First-principles data

We ran DFT-PBE on GeO2 (R32) (remark: without LO-TO splitting) and found that its highest-frequency Γ mode without LO–TO splitting is 926 cm-1. In experiments on GeO2 (rutile, P42/mnm), the highest zone-centre phonon is 870 cm⁻¹ (single crystal, nonpolarized backscattering Raman).
When NiPdCoFe (Pmmm, #47) is calculated with DFT-PBEsol (remark: without LO-TO splitting), the highest-frequency Γ mode without LO–TO splitting is 265 cm-1.
When CaSrSTe (R3m, #160) is calculated with DFT-PBE (remark: without LO-TO splitting), the highest-frequency Γ mode without LO–TO splitting is 210 cm-1.
When Nd2ZnTiO6 (P4/mmm) is calculated with rigid-ion Morse (force field) (remark: without LO-TO splitting), the highest-frequency Γ mode without LO–TO splitting is 759 cm-1.
We ran SevenNet-0 (machine-learned potential) on YAl2Si2 (P-3m1) (at 2 GPa) (remark: without LO-TO splitting) and found that its highest-frequency Γ mode without LO–TO splitting is 354 cm-1.
When Au$_{7}$Ni (Fm$\bar{3}$m, #225) is calculated with EAM (force field) (remark: without LO-TO splitting), the highest-frequency Γ mode without LO–TO splitting is 137 cm-1.
We ran DFT-PBE on ZrHfO$_{4}$ (Cmmm, #65) (+1.5% (001) biaxial strain, out-of-plane dimension fixed) (remark: without LO-TO splitting) and found that its highest-frequency Γ mode without LO–TO splitting is 728 cm-1.
We ran DFT-PBEsol on SnCO$_{4}$ (P2, #3) (remark: without LO-TO splitting) and found that its highest-frequency Γ mode without LO–TO splitting is 1328 cm-1.